First-principles data

formula & space group & experiment & theory & ΔH$_{f}$ [eV atom⁻¹] \\
\hline
Ba2Zn4AlSi3 & P-4m2 & - & DFT-r2SCAN & -0.32 \\
Ni3Ge & Pmmn & Ni3Ge (Pm-3m): formation enthalpy -117 kJ/mol, or -0.303 eV/atom & DFT-r2SCAN & -0.21 \\
Sc$_{4}$C$_{2}$SbTe & No. 187 & - & DFT-r2SCAN & -0.94 \\
C9H11Br2NO5 & P-1 & - & r2SCAN+rVV10 & -0.29 \\
Zn$_{3}$Ga$_{2}$Al$_{2}$ & No. 2 & - & DFT-r2SCAN & 0.09 \\
SrCuScTeS$_{2}$ & No. 63 & - & DFT-r2SCAN & -1.61 \\
Rb$_{5}$AuOBr$_{2}$ & No. 63 & - & r2SCAN+rVV10 & -1.26 \\
NiThF6 & Fm-3m & - & r2SCAN+U & -3.55 \\
Ti4FePd3 & P4/mmm & - & DFT-r2SCAN & -0.46 \\
Ni$_{2}$PtUO$_{8}$ & No. 65 & - & r2SCAN+U & -1.60 \\
C$_{14}$H$_{17}$NO$_{2}$ & No. 4 & - & r2SCAN+rVV10 & -0.20 \\
C$_{4}$H$_{12}$Br$_{4}$CuN$_{2}$ & No. 15 & - & r2SCAN+rVV10 & -0.32 \\
FeCoRhPt & No. 119 & - & DFT-r2SCAN & -0.18 \\
PrGa$_{2}$ & No. 191 & formation enthalpy -207.9 kJ/mol (high-temperature direct synthesis calorimetry) & DFT-r2SCAN & -0.81 \\
C$_{8}$H$_{8}$ClN$_{3}$O$_{5}$Ru & No. 2 & - & r2SCAN+rVV10 & -0.43 \\
Nb$_{5}$V$_{2}$Mo$_{4}$ & No. 12 & - & DFT-r2SCAN & -0.05 \\
La$_{5}$Ag$_{4}$Ga & No. 123 & - & DFT-r2SCAN & -0.34 \\
CaW(PO$_{4}$)$_{2}$ & No. 12 & - & r2SCAN+U & -2.64 \\
LiCoBO$_{3}$ & No. 2 & - & r2SCAN+U & -2.17 \\
ScMg$_{2}$Rh$_{2}$ & No. 65 & - & DFT-r2SCAN & -0.63 \\
Cs$_{3}$Ce$_{2}$ThS$_{6}$ & No. 12 & - & r2SCAN+rVV10 & -2.07 \\
Fe$_{4}$Pd$_{5}$Au & No. 123 & - & DFT-r2SCAN & -0.12 \\
Rb4Ce3PuSe8 & R-3m & - & r2SCAN+rVV10 & -1.97 \\
LiSb4F13 & I-4 & - & DFT-r2SCAN & -2.53 \\
CsPO3 & Pnma & CsPO3 (phase not stated): formation enthalpy -296.7 kcal/mol (298 K) & DFT-r2SCAN & -2.44 \\
ZnHf4N3 & P63/mmc & - & DFT-r2SCAN & -1.47 \\
Na$_{4}$Np$_{3}$TiS$_{8}$ & No. 166 & - & DFT-r2SCAN & -1.81 \\
BaCuP$_{2}$O$_{7}$ & No. 2 & - & DFT-r2SCAN & -2.44 \\
ScZr$_{2}$Co & No. 62 & - & DFT-r2SCAN & -0.12 \\
BaP4O11 & P21/c & - & DFT-r2SCAN & -2.47 \\
RhPdAs & F-43m & - & DFT-r2SCAN & -0.41 \\
Cs$_{5}$AgI$_{4}$ & No. 139 & - & r2SCAN+rVV10 & -1.36 \\